With HSE06, we obtain for SrCs$_2$Si$_4$ [R3, #146] a theoretical minimum direct band gap of 2.18 eV and a theoretical E$_g$ (with SOC) of 2.12 eV.
With HSE06, we obtain for cubic NiO a theoretical minimum direct band gap of 4.99 eV and a density of 6.82 g cm⁻³. When it is measured, the density is 6.8 g/cm³ (theoretical density). When NiO (R-3m) is measured, the band gap is 3.5 eV (4 K, optical reflectivity).
Calculations on Be$_2$LiBO$_4$ [Pmn2$_1$, #31] with HSE06 yield a theoretical minimum direct band gap of 9.86 eV.
Calculations on GaBiO$_3$ [Pmc2$_1$, #26] with HSE06 yield a theoretical minimum direct band gap of 3.92 eV.
With r2SCAN+rVV10, we obtain for IrBiO$_3$ [R-3, #148] a theoretical minimum direct band gap of 1.08 eV.
With HSE06, we obtain for Cs6CdGe8 [Fmm2] a theoretical minimum direct band gap of 1.67 eV and a density of 4.28 g cm⁻³.
Calculations on SnBiF$_5$ [C2/m, #12] with r2SCAN+rVV10 yield a theoretical minimum direct band gap of 3.72 eV.
Calculations on MgCN$_2$ [I-42d, #122] with HSE06 yield a theoretical minimum direct band gap of 5.80 eV.
With HSE06, we obtain for ScCaSrO$_3$Cl [P4/nmm, #129] a theoretical minimum direct band gap of 5.86 eV.
Calculations on ZrSiTe$_4$ [Cmc2$_1$, #36] with HSE06 yield a theoretical minimum direct band gap of 0.88 eV.
With r2SCAN+U, we obtain for ZrAlGaO$_5$ [P2$_1$/c, #14] (without spin polarization) a theoretical minimum direct band gap of 4.14 eV.
Calculations on Cu$_3$CaGe$_4$O$_{12}$ [Im-3, #204] with r2SCAN+U yield a theoretical minimum direct band gap of 2.87 eV.